Computed values

indium aluminum nitride InAlN$_2$ in R-3m, at 6 gigapascals by DFT (PBEsol) => minimum optical phonon frequency ω$_{min}$ at the Γ point (imaginary modes negative) 195.3 cm^-1, phonon thermal conductivity κ$_{ph}$ in the plane normal to c at room temperature 16.74 W/(m·K)
Zn2InGa3O8 in R-3m by SevenNet-0 (machine-learned potential) => minimum optical phonon frequency ω$_{min}$ at the Γ point (imaginary modes negative) 89.63 cm^-1
LaPtIn$_3$ intermetallic in I4mm, +1% (001) biaxial strain by DFT (PBEsol) => minimum optical phonon frequency ω$_{min}$ at the Γ point (imaginary modes negative) 29.35 cm^-1
zinc oxide ZnO in P3m1, -2.4% (0001) biaxial strain by PET-OMat-S (machine-learned potential) => minimum optical phonon frequency ω$_{min}$ at the Γ point (imaginary modes negative) 55.98 cm^-1
sodium barium strontium antimonide Na$_2$BaSrSb$_2$ in P-4m2, at the lattice parameters of Na$_2$BaSrAs$_2$ by PET-OMAD-S (machine-learned potential) => minimum optical phonon frequency ω$_{min}$ at the Γ point (imaginary modes negative) 48.70 cm^-1
AlBN$_2$ in P3m1, at 10 gigapascals by DFT (PBEsol) => minimum optical phonon frequency ω$_{min}$ at the Γ point (imaginary modes negative) 299.9 cm^-1, mean phonon thermal conductivity κ$_{ph}$ at a temperature of 300 K 62.99 W/(m·K), phonon thermal conductivity κ$_{ph}$ in the plane normal to c at room temperature 59.69 W/(m·K), c-axis phonon thermal conductivity κ$_{ph}$ at room temperature 69.58 W/(m·K), directionally averaged lattice thermal conductivity at room temperature without isotope scattering 63.95 W/(m·K)
stannite-type Cu$_2$ZnSnS$_4$, uniaxial strain ∥ [100]: -1.5% by r2SCAN meta-GGA => minimum optical phonon frequency ω$_{min}$ at the Γ point (imaginary modes negative) 74.34 cm^-1, mean phonon thermal conductivity κ$_{ph}$ at a temperature of 300 K 9.839 W/(m·K), phonon thermal conductivity κ$_{ph}$ in the plane normal to c at room temperature 10.18 W/(m·K), c-axis phonon thermal conductivity κ$_{ph}$ at room temperature 9.165 W/(m·K), directionally averaged lattice thermal conductivity at room temperature without isotope scattering 9.966 W/(m·K) [experimental value: unstrained Cu2ZnSnS4 (I-42m): thermal conductivity = 3 W/(m K) (300 K, measured total conductivity of a poor electrical conductor)]
palladium antimonide PdSb$_2$ in Pnnm, uniaxial strain ∥ [010]: -1.2% by PET-OMAD-S (machine-learned potential) => minimum optical phonon frequency ω$_{min}$ at the Γ point (imaginary modes negative) 66.55 cm^-1
La3ZnGa2 in P4/mmm by PET-MAD-S 1.6 (machine-learned potential) => minimum optical phonon frequency ω$_{min}$ at the Γ point (imaginary modes negative) 49.19 cm^-1
potassium platinum oxide K$_2$PtO$_2$ in Cmc2$_1$ by DFT (PBEsol) => minimum optical phonon frequency ω$_{min}$ at the Γ point (imaginary modes negative) 14.99 cm^-1, average high-frequency dielectric constant 4.256, zero-frequency electronic refractive index (directional average) 2.063
SnGeSi$_6$ in Cm by DFT (PBEsol) => minimum optical phonon frequency ω$_{min}$ at the Γ point (imaginary modes negative) 64.07 cm^-1
TiNbO4 in I-4m2, +2% uniaxial strain along [001], other dimensions held by r2SCAN meta-GGA => minimum optical phonon frequency ω$_{min}$ at the Γ point (imaginary modes negative) 59.28 cm^-1
nickel copper silicide Ni$_2$CuSi in I4/mmm by r2SCAN meta-GGA => minimum optical phonon frequency ω$_{min}$ at the Γ point (imaginary modes negative) 166.0 cm^-1
Cu$_2$Al$_3$ intermetallic in P-3m1, at the lattice parameters of Ru$_2$Al$_3$ by HSE06 hybrid DFT => minimum optical phonon frequency ω$_{min}$ at the Γ point (imaginary modes negative) 115.4 cm^-1
hP12-WB2 in P63/mmc by DFT (PBEsol) => minimum optical phonon frequency ω$_{min}$ at the Γ point (imaginary modes negative) 92.48 cm^-1
ZrVBi intermetallic in I4/mmm, at the lattice parameters of ZrVSb by SevenNet-l3i5 (machine-learned potential) => minimum optical phonon frequency ω$_{min}$ at the Γ point (imaginary modes negative) 81.87 cm^-1